{"formula": "WSTe", "sg": "R3m", "case": "at 1 GPa", "xc": "PBE+D3(BJ)", "lowest ω_opt(Γ) (< 0 if imaginary) [cm-1]": 153.9, "direction-averaged optical dielectric constant": 15.38, "n_avg (long-wavelength limit, mean over directions)": 3.921}
{"formula": "ordered Mg0.5Zn0.5O", "sg": "P4/mmm, #123", "xc": "LDA", "lowest ω_opt(Γ) (< 0 if imaginary) [cm-1]": 189.2, "direction-averaged optical dielectric constant": 4.145}
{"formula": "Heusler TaRu2Al", "case": "at 10 GPa", "xc": "PET-OMat-S (machine-learned potential)", "remark": "without LO-TO splitting", "top zone-centre optical mode [cm-1]": 318}
{"formula": "ordered Ge0.25Si0.75O2", "sg": "C2, #5", "case": "-1% biaxial strain in the (001) plane", "xc": "MACE-MPA-0+D3(BJ) (machine-learned potential)", "volume [Å3/atom]": 14.0}
{"formula": "Bi3Te2S", "sg": "P-3m1", "case": "-2.4% biaxial strain in the (0001) plane", "xc": "PBE+D3(BJ)", "cell length a [Å]": 4.217, "unit-cell parameter c [Å]": 23.86, "mass per unit volume [g cm⁻³]": 8.262, "nearest-neighbor distance averaged over all atoms [Å]": 2.973, "shortest Bi nearest-neighbour distance [Å]": 2.758, "distance from bismuth to the furthest atom in its first coordination sphere [Å]": 3.201, "experimental value": "unstrained Bi3Te2S (P-3m1): a = 4.316, c = 23.43 Å (X-ray diffraction); unstrained Bi3Te2S (sulphotsumoite, P-3m1): density 8.13 g/cm³ (calculated from cell, X-ray)"}
{"formula": "GaAs", "sg": "R-3m, #166", "xc": "PET-MAD-S 1.6 (machine-learned potential)", "Hill shear modulus [GPa]": 37.37, "Young's modulus E in the Hill approximation [GPa]": 93.43, "energy relative to zinc blende [meV per atom]": 144.9, "isotropic Poisson ratio (VRH)": 0.250, "theoretical Vickers hardness (Hv, empirical model) [GPa]": 5.643, "longitudinal sound velocity vl (polycrystalline) [km s⁻¹]": 4.634, "experimental value": "GaAs (F-43m): shear modulus 46.6 GPa, Young's modulus 117 GPa, Poisson's ratio 0.24, Knoop hardness 7.35 GPa (Knoop microindentation), longitudinal speed of sound 5.09 km/s (298 K)"}
{"formula": "YbNiSb", "sg": "F-43m, #216", "xc": "PET-OMat-S (machine-learned potential)", "ΔEf [eV per atom]": -0.91}
{"formula": "ordered CaCl1.5Br0.5", "sg": "P3m1, #156", "xc": "r2SCAN+D3(BJ)", "ΔEf [eV per atom]": -2.71}
{"formula": "ordered Ga0.875Al0.125P", "sg": "P3m1, #156", "case": "-3% biaxial strain in the (0001) plane", "xc": "PBEsol", "average electron effective mass [mₑ]": 0.31}
{"formula": "L12 PtCu3", "xc": "PBEsol", "density of states N(E) averaged over approximately EF ± 0.2 eV [states/eV per atom]": 0.478, "average Fermi velocity [10⁵ m/s]": 5.061}
{"formula": "ordered Ga0.5Al0.5As", "sg": "F-43m, #216", "xc": "PET-MAD-S 1.6 (machine-learned potential)", "energy per atom referenced to the R3m atomic arrangement [meV per atom]": -0.178}
{"formula": "GaNbO4", "sg": "Cmmm, #65", "xc": "PBEsol", "calculated band gap [eV]": 1.53}
{"formula": "InGa2As3", "sg": "P63mc, #186", "xc": "PET-OMat-S+D3(BJ) (machine-learned potential)", "bulk modulus B [GPa]": 60}
{"formula": "ZrO2", "sg": "P42/nmc", "case": "-3% uniaxial strain along [001]", "xc": "rigid-ion Morse (force field)", "remark": "doubtful: this method may have relaxed the cell to another structure than the given one", "lowest ω_opt(Γ) (< 0 if imaginary) [cm-1]": 454.9}
{"formula": "1T-HfS2", "sg": "P-3m1, #164", "case": "-1.5% biaxial strain in the (0001) plane", "xc": "LDA", "average electron effective mass [mₑ]": 0.43}
{"formula": "Hg2AsCl", "sg": "R3m, #160", "xc": "PBEsol", "cell length a [Å]": 4.445, "unit-cell parameter c [Å]": 20.93, "mass per unit volume [g cm⁻³]": 7.117, "nearest-neighbor distance averaged over all atoms [Å]": 2.619}
{"formula": "RbCuMnS2", "sg": "I-4m2, #119", "case": "+0.5% biaxial strain in the (100) plane", "xc": "PBEsol", "volume [Å3/atom]": 20.3}
{"formula": "ordered Zr0.5Hf0.5SnO4", "sg": "I-4, #82", "xc": "PBEsol", "calculated direct gap Eg,dir [eV]": 2.928}
{"formula": "Nb2CSb MAX phase", "xc": "r2SCAN", "calculated band gap [eV]": 0.00}
{"formula": "LiGaSe2", "sg": "I-42d, #122", "xc": "PET-OMat-S (machine-learned potential)", "volume [Å3/atom]": 24.1, "experimental value": "LiGaSe2 (Pna21): volume 22.98 Å³/atom (diffraction)"}
{"formula": "ordered Sr0.5Ca0.5HfO3", "sg": "Fm-3m, #225", "xc": "SCAN", "volume [Å3/atom]": 13.5}
{"formula": "In5GaTe2Se4", "case": "ultrathin sheet, -3% biaxial strain in its plane", "xc": "PBEsol", "remark": "doubtful", "EA [eV]": 4.07}
{"formula": "PtAu", "sg": "P-6m2, #187", "case": "+2.25% biaxial strain in the (0001) plane, other dimensions held", "xc": "PBEsol", "average Fermi velocity [10⁵ m/s]": 6.525, "strain energy per atom [meV per atom]": 24.73, "average in-plane normal stress (+ tensile, − compressive) [GPa]": 10.32}
{"formula": "ordered Sn0.25Ge0.375Si0.375", "sg": "P3m1, #156", "xc": "HSEsol", "calculated band gap [eV]": 0.16}